Simulation summary

| Formula | Space group | System | Method | Result | experimental value |
|---|---|---|---|---|---|
| KCl | - | (110) film, about 8 Å thick | PBE+D3(BJ) | ionization energy 5.28 eV | - |
| SnSeTe | - | sheet | PBEsol | lattice constant a 3.907 Å; height between the outermost atoms 3.388 Å | - |
| CaC2-II (010) | #15 | 8.2 Å film | LDA | ionization energy 5.32 eV | - |
| Cs2O | #166 | - | PBE | volume 39.0 Å³/atom | volume 33.10 Å³/atom (diffraction) |
| PbSe | - | (110) film, about 13 Å thick, with Ge for the outermost Pb | LDA | ionization energy 5.46 eV | - |
| YLaP2O8 | #119 | neutral P vacancy (site 2 of 2), 36-atom cell | PBEsol | net spin moment of the cell 5 μB; largest spin moment on one atom 1.239 μB | - |
| L10 PdNi | - | - | PBE | density of states within about 0.4 eV of the Fermi level 1.456 states/eV per atom; spin polarisation near the Fermi level -61.46 %; largest spin moment on one atom 0.831 μB | - |
| Al2InN2P | #156 | - | LDA | density of states within about 0.4 eV of the Fermi level 0.071 states/eV per atom | - |
| PtSnTe4 | - | (110) film, about 11 Å thick ({100} on the underlying cubic axes), with Hf for the outermost Pt | r2SCAN | ionization energy 5.05 eV | - |
| ordered Ge0.25Si0.75O2 | #65 | - | HSE06 | theoretical widest gap near the Fermi level 5.988 eV; theoretical gap between filled and empty levels 5.988 eV | - |
| silver subfluoride (Ag2F) | P-3m1 | - | LDA | density of states within about 0.2 eV of the Fermi level 0.129 states/eV per atom | - |
| Ag2InSn | P4/mmm | Al substituting for Sn, 25% Al | PBEsol | lattice constant a 4.309 Å; lattice constant c 4.269 Å; mean distance from the doped site to its 12 nearest neighbours 2.971 Å; change in volume per atom -2.641 % | - |